1. Cd3SSe2 (space group I-4m2), (100) surface, 6.5 Å film: revPBE calculated energy band gap 1.65 eV
2. KBiS2 (space group R-3m): r2SCAN calculated energy band gap 1.78 eV; vs lab value: band gap = 1.55 eV (powder, diffuse reflectance)